Mg14ZnFeO16 (#123) / r²SCAN+U (remark: without LO-TO splitting) / top optical phonon 629 cm⁻¹
Bi12SiO20 (I23) / r2SCAN (remark: without LO-TO splitting) / top optical phonon 863 cm⁻¹ [expt.: highest zone-centre phonon = 822 cm⁻¹ (90 K, infrared reflectivity)]
protoenstatite (magnesium metasilicate) / r2SCAN (remark: without LO-TO splitting) / top optical phonon 1158 cm⁻¹ [expt.: MgSiO3 (R-3): highest zone-centre phonon = 802 cm⁻¹ (powder, 293 K, Raman spectroscopy)]
yttrium oxytungstate (Y2WO6) (#136) / r2SCAN (remark: without LO-TO splitting) / top optical phonon 842 cm⁻¹
LiMoO2(PO4) (#14) / r2SCAN (remark: without LO-TO splitting) / top optical phonon 1142 cm⁻¹
Zr3WN6 (Cmc21) / r2SCAN (remark: without LO-TO splitting) / top optical phonon 943 cm⁻¹
CaFeF6 (P-1) / r²SCAN+U (remark: without LO-TO splitting) / top optical phonon 651 cm⁻¹
Ba2AgTeO6 (I4/m) / r2SCAN (remark: without LO-TO splitting) / top optical phonon 667 cm⁻¹